When tetragonal ordered ZnSe0.5Te0.5 [P-4m2] is calculated with DFT (PBE), the lattice constant a is 4.211 Å and the lattice constant c is 5.935 Å. As measured, GeP (C2/m) has a band gap of 0.9 eV. When monoclinic GeP is calculated with r2SCAN+D3(BJ), the computed smallest direct gap is 0.894 eV. We ran DFT-LDA on Bi replacing Sb (Bi_Sb) (next to 3 Co and 1 Ni) in rhombohedral Co1 Mn2 Ni1 Sb2 [R3m] (1 in every 8 substituted) (remark: doubtful: it includes the strain energy of another functional's geometry) and found that its substitution energy is 0.99 eV. We ran DFT (PBEsol) on Ga substituting for Si in HfSiC2 [R3m] (1 in 7) (remark: doubtful) and found that its mean distance from the doped site to its 4 nearest neighbours is 2.129 Å. When orthorhombic ordered AlSe0.5S0.5 [Pmn21] is calculated with HSE06@PBE, the computed smallest direct gap is 2.479 eV. When a sheet of MoSSe [P63mc] (4 layers) is calculated with PBE+D3(BJ) (remark: doubtful), the work function is 3.59 eV. In experiments on bulk Ga2O3 (α, corundum, R-3c), the band gap is 5.1 eV. When a (0001)-oriented α-Ga2O3 surface (9.1 Å thick) is calculated with PBE+D3(BJ), the computed band gap is 2.63 eV. When Na2Mg2SbP [Cm] is calculated with MACE-MPA-0 (machine-learned potential), the transverse speed of sound in a polycrystal is 2.275 km/s and the elastic Debye temperature is 245.7 K. We ran DFT (PBE) on a (11-20)-oriented rhombohedral ordered AlP0.5Sb0.5 surface [R3m] (8.3 Å thick) and found that its electron affinity is 4.18 eV. We ran DFT (PBE) on trigonal Cr2 N3 P1 W2 [P3m1] and found that its computed band gap is 0.00 eV. We ran r2SCAN+rVV10 on orthorhombic ordered Sc0.5Al0.5N [Pna21] and found that its volume is 12.0 Å³/atom. We ran DFT (PBE) on Zn replacing Tl (Zn_Tl) in rhombohedral Bi1 Te2 Tl1 [R-3m] (1 in every 7 substituted) (remark: doubtful) and found that its net spin moment of the cell is 0.241 μB and its largest spin moment on one atom is 0.058 μB. We ran PET-MAD-S 1.6 (machine-learned potential) on orthorhombic Ga4 In1 P2 Sb3 [Imm2] and found that its energy of formation is -0.28 eV/atom. When O substituting for N (site 3 of 8) in Ge2SiN4 [Pm] (1 in 16) is calculated with DFT (PBE), the computed widest gap near the Fermi level is 2.167 eV and the computed gap between filled and empty levels is 0.000 eV. We ran DFT-LDA on neutral antisite Cd on the Te sublattice (Cd_Te) in rhombohedral Cd1 Pb1 Te2 [R-3m] (supercell of 28 atoms) and found that its density of states within about 0.4 eV of the Fermi level is 0.253 states/eV per atom. When Pb replacing Bi (Pb_Bi) in a sheet of Bi1 Ge1 In1 Te4 (in-plane ε_xx = ε_yy = +1%, 1/4 substitution) is calculated with DFT-LDA (remark: doubtful), the work function is 5.32 eV. We ran DFT (PBEsol) on cubic Ag2 Co1 Sn1 [F-43m] and found that its volume is 16.0 Å³/atom. When undoped MgTe (β, wurtzite, P63mc) is measured, the band gap is 3.49 eV (direct). We ran HSE06 hybrid DFT on As substituting for Te in wurtzite MgTe [P63mc] (1 in 18) and found that its computed widest gap near the Fermi level is 2.744 eV, its computed gap between filled and empty levels is 0.344 eV and its largest spin moment on one atom is 0.250 μB. We ran MACE-MPA-0+D3(BJ) (machine-learned potential) on an isolated sheet of rhombohedral ordered InSe0.5S0.5 [R3m] (N = 3 layers) and found that its cleavage energy is 0.26 J/m2. When trigonal C6 Si5 Sn1 [P3m1] is calculated with PBE+D3(BJ), the computed widest gap near the Fermi level is 0.766 eV and the computed gap between filled and empty levels is 0.766 eV. As measured, the (110) surface of AlSb (F-43m) has an ionisation energy of 5.22 eV ((110) face). We ran r2SCAN+D3(BJ) on a (110)-oriented cubic AlSb surface (8.8 Å thick) and found that its ionization energy is 5.09 eV. When rhombohedral B6 Mn2 Ti1 [R-3m] is calculated with r2SCAN+rVV10 (remark: doubtful), the energy of formation is -0.56 eV/atom. When a neutral Si-on-C antisite (site 4 of 5) in Hf2Si3C5 [P3m1] (30-atom cell, from the pure elements) is calculated with SevenNet-0 (machine-learned potential), the defect formation energy is 1.48 eV. When a neutral O-site vacancy (V_O) (next to 2 Fe) in rhombohedral Fe1 O3 Sc1 [R32] (pure-element reservoirs, 40-atom supercell) is calculated with DFT (PBEsol), the defect formation energy is 4.31 eV. We ran WC on a (11-20)-oriented trigonal ordered In0.75Al0.25P surface [P3m1] (10.2 Å thick) and found that its electron affinity is 3.92 eV. We ran DFT (PBEsol) on triclinic Al2 As2 Ga1 P1 [P1] and found that its energy of formation is -0.42 eV/atom. When triclinic Ge1 Hf1 O8 Si2 [P-1] is calculated with SevenNet-0 (machine-learned potential), the bulk modulus is 232 GPa. We ran optB88-vdW on triclinic As1 Ca2 Mg4 N3 [P1] (remark: doubtful) and found that its computed widest gap near the Fermi level is 0.321 eV. We ran r2SCAN meta-GGA on a (100)-oriented tetragonal C1 Mo2 N1 Ti2 surface [I-4m2] (6.4 Å thick) and found that its density of states within about 0.2 eV of the Fermi level is 0.721 states/eV per atom. When a neutral Si vacancy in alpha-cristobalite SiO2 [P41212] (24-atom cell) is calculated with DFT (PBE), the net spin moment of the cell is 4 μB and the largest spin moment on one atom is 0.560 μB. We ran PET-OMAD-S (machine-learned potential) on HgZn2S2Se [Imm2] and found that its lowest optical phonon at the zone centre (negative if imaginary) is 37.72 cm⁻¹. When a Li substitutional (Li_C) in a sheet of C (with 2.08% lithium) is calculated with HSE06 hybrid DFT (remark: doubtful: the k-mesh, or the interpolation on it, may be too coarse), the electron affinity is 4.03 eV.